[PBEsol] Cs2NaI3 (P-3m1): average volume per atom = 47.1 Å³ per atom
[PBEsol] BaPbZr2O6 (Amm2): average volume per atom = 14.6 Å³ per atom
[CHGNet 0.3.0 (machine-learned potential)] 3R-ScCuO2, under an applied pressure of 6 GPa: average volume per atom = 12.4 Å³ per atom; vs experiment: ScCuO2 (R-3m) at ambient pressure: volume = 12.75 Å³/atom (diffraction)
[PBE] Fe3PtNi2 (C2/m), biaxially strained by +3% in the (001) plane: average volume per atom = 12.6 Å³ per atom
[MACE-MPA-0 (machine-learned potential)] SnSi2 (C2/m), -1% [001] uniaxial strain: average volume per atom = 24.5 Å³ per atom
[PET-OMat-S (machine-learned potential)] Mg4S2SeTe (P3m1): average volume per atom = 26.6 Å³ per atom
[PET-OMat-S (machine-learned potential)] HfZrNi2Si4 (Pm): average volume per atom = 14.3 Å³ per atom
[PBE] RuCo4Si10 (R-3m), -3% [0001] uniaxial strain: average volume per atom = 13.2 Å³ per atom
[WC] Ta2AuMg (Pmmm): average volume per atom = 17.5 Å³ per atom
[PBE] Li3AuF4 (I4/mmm): average volume per atom = 11.8 Å³ per atom
[PET-OMat-S (machine-learned potential)] Y2O3 (R-3c): average volume per atom = 14.8 Å³ per atom; vs experiment: Y2O3 (Ia-3): volume = 14.87 Å³/atom (diffraction)
[MACE-MPA-0 (machine-learned potential)] Ca2Au2Pb (P4/mbm): average volume per atom = 25.7 Å³ per atom; vs experiment: volume = 24.72 Å³/atom (293 K, diffraction)
[PBEsol] Pb2HfZrO6 (I4mm), under an applied pressure of 5 GPa: average volume per atom = 13.8 Å³ per atom
[PBEsol] TiMo2Co2Si3 (Cmcm), under an applied pressure of 2 GPa: average volume per atom = 12.8 Å³ per atom
[PBE+D3(BJ)] Sn2SSe3 (P3m1), biaxially strained by -1% in the (0001) plane: average volume per atom = 24.5 Å³ per atom
[PBE] SnSiO4 (F-43m): average volume per atom = 22.7 Å³ per atom
[PBEsol] Si7C4Ge3 (Imm2), biaxially strained by -1.2% in the (001) plane: average volume per atom = 13.6 Å³ per atom
[PET-OMat-S (machine-learned potential)] Sr2PtTeO6 (I4/m): average volume per atom = 13.9 Å³ per atom
[PBEsol] MgZn3Se4 (Pm): average volume per atom = 23.4 Å³ per atom
[PBE] Cu3Al (P4/mmm): average volume per atom = 12.6 Å³ per atom
[PBE] HfNbSi2O8 (P2), -1.2% uniaxial strain along [100]: average volume per atom = 11.0 Å³ per atom
[PET-OMAD-S (machine-learned potential)] LaAu (Pm-3m): average volume per atom = 25.9 Å³ per atom
[PBEsol+D3(BJ)] GaAl2As3 (P3m1): average volume per atom = 22.4 Å³ per atom
[PBEsol] YGa2AlN4 (Pm), -0.8% [100] uniaxial strain: average volume per atom = 12.5 Å³ per atom